Computed values

CNNbV (P3m1) by PBEsol => volume 9.6 Å³/atom
antifluorite potassium selenide by LDA => polycrystalline shear modulus in the Voigt-Reuss-Hill approximation 9.34 GPa, VRH-averaged elastic modulus E 24.43 GPa, c11 34.73 GPa, c12 14.36 GPa, c44 8.82 GPa
AlCTi₂ MAX phase (P6₃/mmc), +3% biaxial strain in the (0001) plane, other dimensions held by PBEsol => density of states within about 0.2 eV of the Fermi energy 0.330 states/eV per atom, E_strain 27.63 meV/atom, direction-averaged in-plane stress σ_ip (positive for tension) 10.16 GPa
CaS₄Sr₃ (Pm3̄m) by PET-OMAD-S (machine-learned potential) => bulk elastic modulus 53 GPa
wurtzite BP (P63mc) by r²SCAN => volume 11.6 Å³/atom; vs experimental value: BP (F-43m): volume 11.68 Å³/atom (diffraction)
AlBNP (P3m1), -1.5% uniaxial strain along [1-100] by PBE => volume 11.5 Å³/atom
AlB2N3 (I-4m2) by GW (G0W0@PBE) => calculated E_g 4.58 eV
B₃InN₄ (P4̄3m), +1.5% biaxial strain in the (001) plane, other dimensions held by GFN1-xTB (tight binding) => hole conductivity effective mass (directional harmonic mean) 1.062 m_0, E_strain 6.263 meV/atom, direction-averaged in-plane stress σ_ip (positive for tension) 7.909 GPa
CuY (Pm3̄m) by PBE => volume 21.2 Å³/atom
AlBP2 (P3m1) by PBE => volume 16.1 Å³/atom
rocksalt tantalum carbide (Fm3̄m) by PBE => volume 11.2 Å³/atom; vs experimental value: volume 11.04 Å³/atom (diffraction)
MgSe₄Zn₃ (P4̄3m) by PBEsol => density 4.776 g/cm^3, ⟨d_NN⟩ 2.463 Å, length of lattice vector a 5.713 Å, average bond length from Zn to its 4 closest atoms 2.452 Å, average bond length from Mg to its 4 closest atoms 2.542 Å
InGaN2 (P-4m2), -1% biaxial strain in the (110) plane by PBEsol => polycrystalline shear modulus in the Voigt-Reuss-Hill approximation 72.62 GPa, VRH-averaged elastic modulus E 189.8 GPa, E_strain 1.640 meV/atom, direction-averaged in-plane stress σ_ip (positive for tension) -1.946 GPa, polycrystalline Poisson's ratio ν (Hill average) 0.307
Ag₂Na (Fd3̄m) by LDA => density of states within about 0.2 eV of the Fermi energy 0.274 states/eV per atom
AgScSe₂ (P3̄m1), +1.5% biaxial strain in the (0001) plane by PBEsol => hole conductivity effective mass (directional harmonic mean) 0.235 m_0, E_strain 3.304 meV/atom, direction-averaged in-plane stress σ_ip (positive for tension) 1.711 GPa
BeS₂Zn (P4̄m2), -1.2% uniaxial strain along [100] by PBEsol => lowest optical-branch frequency at the BZ center (negative for an imaginary mode) 142.1 cm⁻¹, κ_l,avg (300 K) 30.55 W/mK, lattice contribution to the thermal conductivity normal to the c axis at 300 K 33.96 W/mK, κ_ph ∥ c at 300 K 23.74 W/mK, average lattice thermal conductivity of the isotopically pure crystal at 300 K 34.08 W/mK
wurtzite magnesium selenide (P6₃mc), at 3 GPa by GW (G0W0@PBE) => calculated E_g 4.33 eV; vs experimental value: MgSe (zincblende, F-43m) at ambient pressure: band gap 4.0 eV
Ga₄Sr (I4/mmm) by r²SCAN => phonon-limited in-plane resistivity ρ_ab at 300 K 14.77 micro-ohm cm, ρ_ph(300 K) along c 46.83 micro-ohm cm, electron-phonon mass enhancement parameter λ 0.347, electron MFP at 300 K 12.36 nm
TiNi2B (Fm-3m) by r²SCAN (remark: without LO-TO splitting) => top zone-centre optical mode 318 cm⁻¹
MoRu₃ (P4/mmm), on the lattice of W3Mo by PBE => magnetic moment 0.24 μB per atom
CaGaGeH (P3m1) by PBE => volume 17.9 Å³/atom; vs experimental value: volume 17.90 Å³/atom (diffraction)
MgIn2GeN4 (I-4) by PET-OMAD-S (machine-learned potential) => c44 91.14 GPa, polycrystalline Poisson's ratio ν (Hill average) 0.301, polycrystalline longitudinal elastic wave velocity v_l 6.224 km s⁻¹, transverse wave speed c_T in a polycrystalline solid 3.323 km s⁻¹, Debye temperature Θ_D from the average sound velocity 463.8 K
CTaV (P3m1) by AM05+SOC (remark: doubtful: it includes the strain energy of another functional's geometry) => E_f -0.52 eV atom⁻¹
Al2Pt (I4/mmm) by LDA => density of states within about 0.2 eV of the Fermi energy 0.234 states/eV per atom, average Fermi velocity 9.703 10⁵ m/s
GeSi₄Sn (I4̄m2), +1.5% biaxial strain in the (001) plane by PBE => E_strain 3.882 meV/atom, direction-averaged in-plane stress σ_ip (positive for tension) 1.861 GPa
KP₂Rh₂ (I4/mmm) by PBEsol => density of states within about 0.2 eV of the Fermi energy 0.290 states/eV per atom, polycrystalline shear modulus in the Voigt-Reuss-Hill approximation 38.09 GPa, VRH-averaged elastic modulus E 94.40 GPa, c11 165.3 GPa, c12 79.62 GPa, c13 24.81 GPa
O3-NaO₂Rh, -4.5% biaxial strain in the (0001) plane by GW (G0W0@PBEsol) => calculated E_g 2.68 eV; vs experimental value: unstrained NaO2Rh (R-3m): band gap 1.8 eV (298 K, UV-vis diffuse reflectance)
rock-salt NbC (Fm-3m) by r²SCAN => volume 11.2 Å³/atom; vs experimental value: volume 11.16 Å³/atom (diffraction)
fluorite-type strontium fluoride, -3.6% biaxial strain in the (001) plane by PBE => E_strain 18.47 meV/atom, direction-averaged in-plane stress σ_ip (positive for tension) -5.005 GPa
antifluorite sodium selenide, +1% biaxial strain in the (001) plane by SevenNet-0 (machine-learned potential) => volume 27.6 Å³/atom; vs experimental value: unstrained Na2Se (Fm-3m): volume 26.31 Å³/atom (diffraction)
AlGaN₂ (R3̄m) by WC (remark: doubtful) => hole conductivity effective mass (directional harmonic mean) 0.859 m_0
NiRhRu₂ (P3m1) by MACE-MPA-0 (machine-learned potential) => bulk elastic modulus 265 GPa